Computed values

Ag1 Fe2 Ga1 Te4 (Aem2, #39) was studied in PET-OMat-S (machine-learned potential) (remark: not the ground state), where its bulk modulus B0 equals 38 GPa.
Al1 Bi1 O6 Pb2 (I4/m, #87) was studied in OFR2, where its mean atomic volume equals 12.8 Å3/atom.
Au2 Ge1 O3 (Cc, #9) was studied in DFT (PBEsol), where its mean atomic volume equals 15.0 Å3/atom.
HfSnMgN (Cmcm) was studied in hybrid DFT (HSE06) (remark: doubtful: it includes the strain energy of another functional's geometry), where its formation enthalpy equals -0.08 eV/atom.
HfNbCrN3 (C2/m) was studied in hybrid DFT (HSE06) (remark: not the ground state), where its magnetization M equals 0.44 μB/atom.
UAl3 (Pm-3m) (+2.25% uniaxial strain along [001]) was studied in SevenNet-0 (machine-learned potential) (remark: not the ground state), where its mean atomic volume equals 19.5 Å3/atom. In the lab, unstrained UAl3 (Pm-3m) shows a volume of 19.23 Å³/atom (diffraction).
Hf4Pt3Pd (Pm) was studied in DFT (r2SCAN), where its θD^el equals 242.9 K.
Al1 Co1 Ir1 Mn1 (P4/nmm, #129) (uniaxial strain ε = +2.4% along [001]) was studied in hybrid DFT (HSE06), where its magnetization M equals 1.31 μB/atom.